First-principles data

Task: estimate the PBE result for YNi₄B (P6/mmm, #191) (ε_[112̄0] = +3%, uniaxial).
Answer: density of states within about 0.4 eV of the Fermi level 0.586 states/eV per atom

Task: estimate the PBE result for Ni (Fm-3m) (+1.5% biaxial strain in the (001) plane, other dimensions held).
Answer: mean distance to the nearest neighbour 2.507 Å, shortest distance from Ni to its first shell of neighbours 2.507 Å and longest distance from Ni to its first shell of neighbours 2.525 Å

Q: What does PW91 give for KLaSn₂S₆ (P4/mmm, #123)?
A: The formation energy is -0.89 eV per atom.

Task: estimate the PBE result for Zr₂Mn₁₂As₇ (P6̄, #174).
Answer: net magnetic moment 1.29 μB per atom

Task: estimate the r2SCAN result for AgCu₃O₂ (Cmce, #64).
Answer: lattice constant a 5.786 Å, lattice constant b 6.834 Å, lattice constant c 8.625 Å, density 6.437 g/cm³, mean distance to the nearest neighbour 1.885 Å and shortest distance from O to its first shell of neighbours 1.824 Å

Task: estimate the PBEsol result for a 2D sheet of Sb₂TaNbSe₈.
Answer: work function 5.21 eV

Q: What does r2SCAN give for PbCaTa₂O₆ (P4/mmm, #123) (external pressure of 8 GPa)?
A: The volume is 12.6 Å³ per atom.

Task: estimate the LDA result for Ta2Nb2AsP3 (C2) (+1% uniaxial strain along [100]) (remark: doubtful).
Answer: density of states within about 0.2 eV of the Fermi level 0.103 states/eV per atom

Q: What does PET-OMat-S (machine-learned potential) give for cubic strontium disilicide?
A: The lowest optical phonon at the zone centre (negative if imaginary) is 80.19 cm⁻¹.

Measurements on InTe (P63/mmc) find a band gap of 1.8 eV (film, 2 layers, scanning tunnelling spectroscopy).
Task: estimate the HSE06@PBE result for indium monotelluride (InTe) (P6₃/mmc, #194).
Answer: computed band gap 0.71 eV

Q: What does PBE give for MoOS (F4̄3m, #216)?
A: The volume is 14.1 Å³ per atom.

Task: estimate the r2SCAN result for Cs₄CdPb₃Br₁₂ (Im3̄m, #229).
Answer: volume 39.8 Å³ per atom

Q: What does r2SCAN give for NaHgSc2Te4 (P4/mmm)?
A: The density of states within about 0.2 eV of the Fermi level is 0.299 states/eV per atom.

Q: What does PBE+D4 give for CdZnSe2 (R3m)?
A: The bulk modulus is 55 GPa.

Q: What does PET-MAD-S 1.6 (machine-learned potential) give for zirconium titanate (ZrTiO₄) (Cm, #8) (+2.4% (010) biaxial strain, out-of-plane dimension fixed)?
A: The energy relative to the unstrained cell is 17.17 meV/atom and the mean in-plane stress, positive in tension is 8.033 GPa.

Task: estimate the r2SCAN result for IrPtNi₂Si₄ (Pm, #6).
Answer: density of states within about 0.2 eV of the Fermi level 0.260 states/eV per atom

Task: estimate the PBEsol result for HfV2GeO8 (P-4m2).
Answer: volume 9.7 Å³ per atom

Q: What does r²SCAN+D3(BJ) give for BiNbC₂ (P6₃mc, #186) (external pressure of 1 GPa)?
A: The volume is 18.6 Å³ per atom.

Q: What does r2SCAN give for Y2Sc2InN5 (C2/m)?
A: The computed band gap is 1.16 eV.

Q: What does SevenNet-l3i5 (machine-learned potential) give for InLiO (P4/mmm, #123)?
A: The shear modulus (Hill average) is 51.64 GPa, the Young's modulus (Hill average) is 128.8 GPa, the elastic constant C11 is 174.4 GPa, the elastic constant C12 is 20.92 GPa, the elastic constant C13 is 25.66 GPa and the elastic constant C33 is 295.2 GPa.

Measurements on Mn3SnC (cubic antiperovskite, Pm-3m) find an ordered moment of 2.5 μB (for Mn, 6 K, neutron powder diffraction).
Task: estimate the optB88-vdW result for Mn3SnC (P-4m2).
Answer: density of states within about 0.4 eV of the Fermi level 0.951 states/eV per atom and largest spin moment on one atom 2.241 μB

Task: estimate the PBE+D3(BJ) result for CsCl-type LiAg (Pm-3m).
Answer: elastic constant C44 37.77 GPa and Poisson's ratio (Hill average) 0.353

Task: estimate the PBE result for Pb2GaNbO6 (Amm2).
Answer: formation energy -1.82 eV per atom

Task: estimate the r2SCAN result for a 2D sheet of molybdenum disulfide (MoS₂).
Answer: mean in-plane Young's modulus of the sheet 130.3 N/m